DFT results

Crystal  Space group  System  Functional  Remark  Result  expt.
FeB  Pnma  +2.4% uniaxial strain along [010]  DFT (PBEsol)  -  D(E) averaged from about 0.2 eV below to about 0.2 eV above E_F 0.829 states/eV per atom; spin polarization near the Fermi level -79.38 %; maximum atom-resolved spin moment 1.135 μB; ΔE vs. the undeformed cell 2.785 meV atom⁻¹; uniaxial stress (tension positive) 4.214 GPa  unstrained FeB (Pnma): ordered moment = 1.1 μB (for Fe, 4 K, magnetisation)
orthorhombic MoWP2I2  Pmc2_1, no. 26  -4.5% biaxial strain in the (010) plane  rev-vdW-DF2  -  volume per atom 20.7 Å3/atom  -
trigonal ZnHgNCl  P3m1, no. 156  -  PBE0  -  calculated band gap E_g 0.00 eV  -
BAs  -  sheet  DFT (PBE)  -  lowest optical-branch frequency at the BZ center (negative for an imaginary mode) 179.6 1/cm  -
orthorhombic TiGeO4  Cmmm, no. 65  -  PBE+U  without LO-TO splitting  top zone-centre optical mode 773 1/cm  -
trigonal Al2GaAs3  P3m1, no. 156  -  DFT (PBEsol)  without LO-TO splitting  top zone-centre optical mode 369 1/cm  -
cubic Rh4PdNiS8  F-43m, no. 216  -  DFT (PBE)  -  density 5.798 g/cm^3; mean NN distance 2.304 Å; lattice parameter a 9.846 Å; mean distance d_avg of the 4 nearest atoms from the Pd site 2.334 Å  -
cubic Bi3Sr4  I-43d, no. 220  +1.2% uniaxial strain along [111]  PET-MAD-S 1.6 (machine-learned potential)  -  ΔE vs. the undeformed cell 0.426 meV atom⁻¹; uniaxial stress (tension positive) 0.323 GPa  -